DFT results

Compound; Symmetry; System; experimental value; Functional; Remark; Result
Rb2ScAlF4Cl4; I4/mmm, no. 139; -; -; PBEsol; -; V/N 21 Å3/atom
SrCuNiP2; F222, no. 22; F222-type ordering; -; PBEsol; -; V/N 15 Å3/atom
Ta2SnO6; C2/c; -; -; r2SCAN; -; hole effective mass (harmonic mean over directions) 1.155 m_0
CoPtPd2; Pmmm; -; -; HSE06; without LO-TO splitting; highest optical phonon frequency at Γ 209 cm^-1
C22H14N2; P21/c, no. 14; under 3 GPa pressure; C22H14N2 (P21/c) at ambient pressure: volume = 9.59 Å³/atom (293 K, diffraction); PBEsol+D3; -; V/N 8 Å3/atom
CoCu3Al2; P4mm, no. 99; -; -; MACE-MPA-0 (machine-learned potential); -; B0 138 GPa
orthorhombic perovskite calcium zirconate; -; under uniaxial strain of +1.6% in the [010] direction, other dimensions fixed; -; HSE06; -; "computed direct band gap 5.586 eV; 50th-percentile optical transition energy 9.822 eV"
dibromogermane; C2/m, no. 12; -; -; MS0; doubtful; hole effective mass (harmonic mean over directions) 1.728 m_0
Sr2PtZn3Ga4; P-4m2, no. 115; -; -; WC; -; DOS near EF (about ±0.2 eV) 0.443 states/eV per atom
Hf4CO; I41md, no. 109; -; -; r2SCAN; -; DOS near EF (about ±0.4 eV) 0.385 states/eV per atom
yttrium disilicate; Fd-3m, no. 227; +0.5% [110] uniaxial strain; -; SCAN; doubtful; electron effective mass m* 1.31 m_0
Be3CdS4; P-43m; -; -; r2SCAN; -; "arithmetic mean of the Voigt and Reuss shear moduli 42.42 GPa; Young's modulus E in the Hill approximation 109.3 GPa; C11 128.8 GPa; C12 64.85 GPa; C44 51.27 GPa"
Au4Co3IrTe8; R-3m, no. 166; -; -; SevenNet-l3i5 (machine-learned potential); -; B0 75 GPa
ordered TiRhAs0.25P0.75; P-43m, no. 215; -; -; PBEsol; -; V/N 16 Å3/atom
LuMnRh2; Pmmm, no. 47; keeping the TiMnRh2 lattice; -; r2SCAN; -; magnetic moment per atom 0.0 Bohr magnetons per atom
ordered Ba0.5Sr0.5LiP; P-3m1, no. 164; -; -; RPA@r2SCAN; -; ΔEf -1.1 eV atom⁻¹
Cs2HfO3; P21/c, no. 14; -; -; EV93; -; computed VBM–CBM gap 3.6 eV
Co3PdGe4; C2/m; -; -; r2SCAN; -; average of the 10 shortest interatomic distances from the Pd site 2.606 angstrom
neon; Im-3m, no. 229; -; Ne (solid, Fm-3m): electron mass = 0.5 m_e (from Wannier series of CH3I impurity, impurity exciton spectra); rVV10; -; electron effective mass m* 0.77 m_0
TiV2CrC4; R3m, no. 160; -; -; r2SCAN; -; V/N 9 Å3/atom
AgNa2VSe4; I-42m, no. 121; -; -; r2SCAN; -; V/N 25 Å3/atom
TaZnIn2; P4/mmm, no. 123; -; -; PBEsol; -; "DOS near EF (about ±0.2 eV) 0.629 states/eV per atom; ⟨vF⟩ 5.085 10⁵ m/s"
Cs2LiMnI6; P-3m1, no. 164; -; -; PBEsol+SOC; -; magnetic moment per atom 0.4 Bohr magnetons per atom
CaAg2Si2; I4/mmm, no. 139; ε_biax = -1.2% in the (100) plane; -; PBEsol; -; "DOS near EF (about ±0.2 eV) 0.270 states/eV per atom; energy relative to the unstrained structure 3.193 meV atom⁻¹; direction-averaged in-plane stress σip (positive for tension) -2.324 GPa"